Computed values

| Crystal | Symmetry | System | lab value | Method | Result |
|---|---|---|---|---|---|
| orthorhombic BaZnSe$_2$ | Pnma | - | - | r2SCAN+rVV10 | bulk modulus 47 GPa |
| TiNb2S6 | P3m1 | - | - | r2SCAN+rVV10 | bulk modulus 48 GPa |
| BaCu2SiTe4 | P3121 | carriers: holes | - | hybrid DFT (HSE06) | smallest eigenvalue of the HSE06 hole effective mass tensor 0.39 m0; maximum effective mass of holes over all directions with the HSE06 hybrid functional 0.96 m0; assured hole density-of-states effective mass (HSE06) 0.43 m0; N$_v$*K* for holes (HSE06) 0.8; assured hole complexity factor calculated with the HSE06 hybrid functional 0.8; smallest HSE06 direct gap between the top two valence bands near the band edge 0.03 eV |
| monoclinic Cu$_3$Hg$_2$Be$_2$In$_2$AlTe$_{10}$ | C2 | - | - | hybrid DFT (HSE06) | calculated E$_{gap}$ 1.50 eV |
| cubic Mo$_3$Sb | Pm-3n | (3 1 0) slab | - | DFT (PBEsol) | work function 4.33 eV |
| tetragonal Y$_3$Si | P4$_2$/n | - | - | DFT (r2SCAN) | V/N 27.4 Å^3/atom |
| orthorhombic CaScGaO$_4$ | Pnma | - | - | DFT (r2SCAN) | bulk modulus 174 GPa |
| wurtzite-derived Zn$_3$MoN$_4$ | - | - | volume 12.33 Å³/atom (295 K, diffraction) | DFT (r2SCAN) | V/N 12.1 Å^3/atom |
| TaIr4Ge | I4/mmm | - | - | DFT (r2SCAN) | net magnetic moment μ 0.00 Bohr magnetons per atom |
| trigonal antimony sulfide | P-3m1 | - | Sb2S3 (Pnma): volume 24.16 Å³/atom (diffraction) | HSE06+D3 | V/N 23.5 Å^3/atom |
| hexagonal CsTh$_6$Al$_7$Ge$_2$Si$_9$ | P-6m2 | - | - | DFT (r2SCAN) | density 6.26 g/cm3; formation energy ΔE$_{cp}$ relative to the most competing phases -1 meV atom⁻¹; atomization energy per atom 4.93 eV per atom; N(E$_F$) 0.48 per eV per atom |
| triclinic SrSb$_3$S$_3$Br$_5$ | P1 | (1 0 -1) slab | - | r2SCAN+rVV10 | specific surface energy 0.22 J/m^2 |